Compound & Space group & Case & lab value & Theory & Remark & Result \\
\hline
ordered WRu$_3$Al$_{1.5}$Ga$_{0.5}$ & I4mm, No. 107 & - & - & PBEsol & - & density 11.37 g cm⁻³; mean nearest-neighbor separation 2.596 Å; cell length a 4.241 Å; length of lattice vector c 18.27 Å; mean Al–neighbor distance (14 nearest neighbors) 2.769 Å; mean Ga–neighbor distance (14 nearest neighbors) 2.770 Å \\
Cd1 Hg3 Te6 Zn2 & P3m1, No. 156 & - & - & PET-MAD-S 1.6 (machine-learned potential) & - & bulk elastic modulus 41 GPa \\
Al4 Ru3 Zn1 & Pmmm, No. 47 & - & - & r²SCAN+SOC & - & calculated electronic band gap 0.00 eV \\
I4 Rb2 Se1 & I4/mmm, No. 139 & - & - & PBEsol & - & formation energy -1.03 eV per atom \\
ordered Mg$_{0.25}$Cd$_{0.75}$S$_{0.75}$Se$_{0.25}$ & P3m1, No. 156 & - & - & HSE06 & - & calculated electronic band gap 2.01 eV \\
Na3TeO3F3 & R3 & - & - & HSE06 & without LO-TO splitting & highest-frequency Γ mode without LO–TO splitting 805 cm^-1 \\
Ag2 Hg1 S2 Si1 Te2 & Fmm2, No. 42 & - & - & r²SCAN+SOC & - & average volume per atom 27.2 Å³/atom \\
Cd5Se3Te2 & Imm2 & +1.6% biaxial strain in the (010) plane & CdSe0.6Te0.4 (hexagonal, P63mc): band gap = 1.55 eV (film, optical absorption) & AM05 & - & calculated smallest direct gap 0.400 eV \\